Computed values

Formula; Symmetry; Case; Method; V/N [A^3/atom]; lab value
wurtzite ZnO; P63mc; -; LDA; 11.4; volume = 11.90 Å³/atom (298 K, diffraction)
rocksalt barium sulfide; Fm-3m; -; r²SCAN; 33.4; volume = 32.58 Å³/atom (diffraction)
c-silicon; -; under 6 GPa; SCC-DFTB (tight binding); 19.2; Si (Fd-3m) at ambient pressure: volume = 20.02 Å³/atom (298 K, diffraction)
ordered Sn0.5Ge0.25Si0.25; P-4m2; (001) plane strained biaxially by +3.6%; SevenNet-l3i5 (machine-learned potential); 28.9; -
Zr2VCN2; P3m1; -; GGA-PBEsol; 10.9; -
bcc tin; -; -; GFN1-xTB (tight binding); 19.7; Sn (I41/amd): volume = 27.05 Å³/atom (diffraction)
half-Heusler ScNiSb; F-43m; +2.4% strain applied along the [001] axis; WC; 18.6; -
c-boron phosphide; -; +0.5% strain applied along the [111] axis; GFN1-xTB (tight binding); 12.0; unstrained BP (F-43m): volume = 11.77 Å³/atom (diffraction)